Computed values

CsCoRuP2 (I-4m2)
functional: DFT (r2SCAN)
V/N: 21.4 Å³/atom

C6H14AgClN2O4 (P21/m)
functional: r2SCAN+rVV10
V/N: 8.6 Å³/atom
expt.: volume 9.09 Å³/atom (150 K, diffraction)

TlLaOSe (C2/m)
functional: r2SCAN+rVV10
V/N: 23.9 Å³/atom

W2CoIr9 (P4/mmm)
functional: DFT (r2SCAN)
V/N: 14.2 Å³/atom

Pt5RhTe12 (C2/m)
functional: r2SCAN+rVV10
V/N: 26.1 Å³/atom

NaTiVS4 (Cm)
functional: DFT (r2SCAN)
V/N: 20.3 Å³/atom

Ba3YIr2O9 (P-3m1)
functional: DFT (r2SCAN)
V/N: 14.0 Å³/atom
expt.: Ba3YIr2O9 (P63/mmc): volume 14.62 Å³/atom (diffraction)

Cs2SbAs2 (Fmmm)
functional: r2SCAN+rVV10
V/N: 41.7 Å³/atom